compound & space group & measured & method & result \\
\hline
Hf$_{4}$Sb$_{2}$AsP & P-3m1, trigonal & - & DFT-PBEsol & single-crystal elastic constant C33 202.8 GPa; single-crystal elastic constant C44 123.1 GPa; ν$_{VRH}$ 0.271; isotropic aggregate V$_{P}$ 4.516 km s⁻¹; shear sound speed (polycrystalline) 2.533 km s⁻¹; Debye temperature from elastic constants 306.4 K \\
IrNb$_{2}$Si$_{2}$ & P4/mbm, tetragonal & - & DFT-PBEsol & single-crystal elastic constant C33 215.0 GPa; single-crystal elastic constant C44 114.1 GPa; ν$_{VRH}$ 0.321; isotropic aggregate V$_{P}$ 5.940 km s⁻¹; shear sound speed (polycrystalline) 3.050 km s⁻¹; Debye temperature from elastic constants 413.4 K \\
InCsF$_{3}$ & R-3, rhombohedral & - & DFT-r2SCAN & single-crystal elastic constant C33 47.06 GPa; single-crystal elastic constant C44 13.03 GPa; ν$_{VRH}$ 0.434 \\
Mn2Fe4Ni & R-3m & - & DFT-r2SCAN & single-crystal elastic constant C33 611.6 GPa; single-crystal elastic constant C44 129.7 GPa; ν$_{VRH}$ 0.280; isotropic aggregate V$_{P}$ 7.421 km s⁻¹; shear sound speed (polycrystalline) 4.100 km s⁻¹; Debye temperature from elastic constants 628.6 K \\
RhLaSiN & P4/nmm, tetragonal & - & DFT-PBEsol & single-crystal elastic constant C33 315.2 GPa; single-crystal elastic constant C44 75.91 GPa; ν$_{VRH}$ 0.295; isotropic aggregate V$_{P}$ 5.978 km s⁻¹; shear sound speed (polycrystalline) 3.220 km s⁻¹; Debye temperature from elastic constants 424.0 K \\
PtCaP & P6$_{3}$/mmc, hexagonal & - & DFT-PBEsol & single-crystal elastic constant C33 107.8 GPa; single-crystal elastic constant C44 34.63 GPa; ν$_{VRH}$ 0.329; isotropic aggregate V$_{P}$ 4.505 km s⁻¹; shear sound speed (polycrystalline) 2.275 km s⁻¹; Debye temperature from elastic constants 281.8 K \\
Mg$_{2}$GeO$_{4}$ & P-3m1, trigonal & Mg2GeO4 (Pnma): transverse speed of sound 4.22 km/s (polycrystal, 98.3% dense, 293 K, ultrasonic); Mg2GeO4 (olivine structure, Pnma): longitudinal speed of sound 7.4 km/s (polycrystal, bulk density 3.97 g/cm3) & DFT-PBEsol & single-crystal elastic constant C33 321.7 GPa; single-crystal elastic constant C44 62.86 GPa; highest Γ-point phonon frequency of the simulation cell 776.5 1/cm; ν$_{VRH}$ 0.266; isotropic aggregate V$_{P}$ 7.035 km s⁻¹; shear sound speed (polycrystalline) 3.973 km s⁻¹ \\
Ca$_{3}$PClI$_{2}$ & P4/mmm, tetragonal & - & PBEsol+D3(BJ) & single-crystal elastic constant C33 96.73 GPa; single-crystal elastic constant C44 14.80 GPa; highest Γ-point phonon frequency of the simulation cell 259.9 1/cm; ν$_{VRH}$ 0.241; isotropic aggregate V$_{P}$ 4.561 km s⁻¹; shear sound speed (polycrystalline) 2.664 km s⁻¹ \\
Ga$_{2}$Zn$_{2}$Pt$_{2}$Sc & R-3m, rhombohedral & - & DFT-PBEsol & single-crystal elastic constant C33 222.2 GPa; single-crystal elastic constant C44 22.86 GPa; ν$_{VRH}$ 0.394; isotropic aggregate V$_{P}$ 4.108 km s⁻¹; shear sound speed (polycrystalline) 1.717 km s⁻¹; Debye temperature from elastic constants 229.3 K \\
CuRhTi$_{6}$ & I4/mmm, tetragonal & - & DFT-PBEsol & single-crystal elastic constant C33 168.9 GPa; single-crystal elastic constant C44 89.44 GPa; ν$_{VRH}$ 0.314; isotropic aggregate V$_{P}$ 6.002 km s⁻¹; shear sound speed (polycrystalline) 3.125 km s⁻¹; Debye temperature from elastic constants 419.7 K \\
In$_{2}$PtRhBa & P4/nmm, tetragonal & - & DFT-PBEsol & single-crystal elastic constant C33 121.5 GPa; single-crystal elastic constant C44 13.11 GPa; ν$_{VRH}$ 0.402; isotropic aggregate V$_{P}$ 3.411 km s⁻¹; shear sound speed (polycrystalline) 1.383 km s⁻¹; Debye temperature from elastic constants 163.1 K \\
GaNiRh$_{2}$Sc$_{4}$ & R-3m, rhombohedral & - & DFT-PBEsol & single-crystal elastic constant C33 192.4 GPa; single-crystal elastic constant C44 44.07 GPa; ν$_{VRH}$ 0.340; isotropic aggregate V$_{P}$ 5.356 km s⁻¹; shear sound speed (polycrystalline) 2.637 km s⁻¹; Debye temperature from elastic constants 346.1 K \\